Simulation summary

r²SCAN run on Ti5Ru4Al [P4/mmm], (110) surface plane, 8.7 Å film finished: mean distance to the closest neighbouring atom = 2.570 Å, slab thickness between the outermost nuclei = 6.846 Å, shortest nearest-neighbor distance = 2.450 Å
HSE12s run on lithium peroxide [Pnma], (010) surface plane, 9.8 Å film finished: calculated bandgap energy = 4.7 eV [observed: bulk LiO (P63/mmc): optical gap = 3.0 eV (powder, 295 K, UV/Vis diffuse reflectance)]
GGA-PBEsol run on SrZnInGa2 [C2] finished: mean atomic volume = 22 Å³ per atom
GGA-PBEsol run on SrAu3Zn2 [P6/mmm], Li substituting for Zn, 16.7% Li finished: D(E) averaged from about 0.4 eV below to about 0.4 eV above EF = 0.409 states/eV per atom